Computed values

Cs-In-Ga compound Cs$_{3}$InGa$_{8}$ (space group I$\bar{4}$m2) | r2SCAN+SOC | r2SCAN gap with the coupling: 0.38 eV
PbVO3Cl (space group Pnma) | r2SCAN+SOC | r2SCAN gap with the coupling: 2.27 eV; vs experiment: band gap 2.25 eV (powder, diffuse reflectance)
Zn$_{4}$KAsP$_{2}$ (space group R$\bar{3}$m) | r2SCAN+SOC | r2SCAN gap with the coupling: 0.73 eV
potassium tin bromide K$_{2}$SnBr$_{4}$ (space group P2$_{1}$2$_{1}$2) | r2SCAN+SOC | r2SCAN gap with the coupling: 2.53 eV